{"compound": "AlPdMg₂", "space_group": "P6₃/mmc, hexagonal", "method": "MACE-MPA-0 (machine-learned potential)", "cell volume per atom [Å³/atom]": 18}
{"compound": "In₃Ir₂", "space_group": "P3̄m1, trigonal", "method": "DFT (r2SCAN)", "cell volume per atom [Å³/atom]": 19}
{"compound": "PtV₂Nb₂", "space_group": "P2/m, monoclinic", "system": "superlattice with 1/1 periodicity", "method": "DFT (r2SCAN)", "cell volume per atom [Å³/atom]": 16}
{"compound": "Pt₂RhRuFe₂", "space_group": "P4mm, tetragonal", "system": "superlattice with 1/1 periodicity", "method": "DFT-PBEsol", "remark": "not the ground state", "cell volume per atom [Å³/atom]": 13}
{"compound": "Ti", "space_group": "P6/mmm", "method": "DFT (r2SCAN)", "cell volume per atom [Å³/atom]": 17, "observed": "Ti (P63/mmc): volume 17.64 Å³/atom (diffraction)"}
{"compound": "SnBa₆GeO₂", "space_group": "P4/mmm, tetragonal", "system": "superlattice with 1/1 periodicity", "method": "DFT-PBEsol", "cell volume per atom [Å³/atom]": 31}
{"compound": "CuAuCs₂TeSe", "space_group": "Cm, monoclinic", "system": "superlattice with 1/1 periodicity", "method": "DFT-PBEsol", "cell volume per atom [Å³/atom]": 39}
{"compound": "Ni₃Cu₃Ti₄", "space_group": "Cmme, orthorhombic", "system": "superlattice with 2/2 periodicity", "method": "EAM (force field)", "remark": "doubtful: it relaxed to a cell whose proportions differ from the given one's by over 8%", "cell volume per atom [Å³/atom]": 14}
{"compound": "LaAg2AlIn", "space_group": "I4mm", "system": "1 + 1 superlattice", "method": "DFT (r2SCAN)", "cell volume per atom [Å³/atom]": 23}
{"compound": "K₂CAs₂", "space_group": "C2/m, monoclinic", "method": "r2SCAN+D3(BJ)", "cell volume per atom [Å³/atom]": 30}
{"compound": "Zn₂Cu₂Ge", "space_group": "P3̄m1, trigonal", "method": "DFT-PBEsol", "cell volume per atom [Å³/atom]": 14}
{"compound": "Ta2AsP", "space_group": "Pmm2", "system": "4 + 4 superlattice", "method": "PET-OMat-S (machine-learned potential)", "cell volume per atom [Å³/atom]": 17}
{"compound": "TlRbF₂", "space_group": "Amm2, orthorhombic", "system": "superlattice with 3/3 periodicity", "method": "rev-vdW-DF2", "cell volume per atom [Å³/atom]": 23}
{"compound": "AgCuCe₂O₂S₂", "space_group": "P2₁/m, monoclinic", "system": "superlattice with 2/2 periodicity", "method": "DFT-PBEsol", "cell volume per atom [Å³/atom]": 16}
{"compound": "WReTe₄", "space_group": "P3̄m1, trigonal", "system": "superlattice with 2/2 periodicity", "method": "r2SCAN+rVV10", "cell volume per atom [Å³/atom]": 26}
{"compound": "Cu₂SnIn", "space_group": "P3̄m1, trigonal", "system": "superlattice with 4/4 periodicity", "method": "DFT-PBEsol", "cell volume per atom [Å³/atom]": 18}
{"compound": "TiTa", "space_group": "P4/nmm, tetragonal", "system": "superlattice with 4/4 periodicity", "method": "PET-MAD-S 1.6 (machine-learned potential)", "cell volume per atom [Å³/atom]": 18}
{"compound": "YLiMg₂", "space_group": "P4/mmm, tetragonal", "system": "superlattice with 2/2 periodicity", "method": "DFT (r2SCAN)", "cell volume per atom [Å³/atom]": 24}
{"compound": "BiMg₂Sr₂Sb", "space_group": "P4/nmm, tetragonal", "system": "superlattice with 2/2 periodicity", "method": "PET-OMat-S (machine-learned potential)", "cell volume per atom [Å³/atom]": 31}
{"compound": "CdCoNdLaMg", "space_group": "Pmmm, orthorhombic", "system": "superlattice with 1/1 periodicity", "method": "PET-OMat-S (machine-learned potential)", "cell volume per atom [Å³/atom]": 28}
{"compound": "HgCdPb₂S₃Se", "space_group": "R3m, rhombohedral", "system": "superlattice with 1/1 periodicity", "method": "MACE-MPA-0 (machine-learned potential)", "cell volume per atom [Å³/atom]": 25}
{"compound": "MoVTi₈", "space_group": "P4/m, tetragonal", "system": "superlattice with 1/1 periodicity", "method": "DFT-PBEsol", "cell volume per atom [Å³/atom]": 16}
{"compound": "Hf₄C", "space_group": "Pm3̄m, cubic", "method": "PET-OMAD-S (machine-learned potential)", "cell volume per atom [Å³/atom]": 18}
{"compound": "Y₂Si₃Ge₃", "space_group": "C2/m, monoclinic", "system": "superlattice with 2/2 periodicity", "method": "DFT-PBEsol", "cell volume per atom [Å³/atom]": 19}